zinc-blende BN by MS2 => unit-cell edge length a 3.602 Å; vs expt.: a = 3.615 Å (zinc blende, high-pressure form)
rhombohedral LaAlO3 (R-3c) by MS2 => unit-cell edge length a 5.352 Å, c-axis length 13.066 Å; vs expt.: a = 3.78 Å (perovskite)
NbPt3 (P21/m) by vdW-DF3-opt2 => unit-cell edge length a 4.901 Å, unit-cell edge length b 5.572 Å, c-axis length 9.342 Å, β 100.69 degrees; vs expt.: b = 5.537 Å (on the paper's own axes)
stannite Cu2CoSnS4 by r2SCAN+D4 => unit-cell edge length a 5.353 Å, c-axis length 10.671 Å; vs expt.: a = 5.402 Å (tetragonal)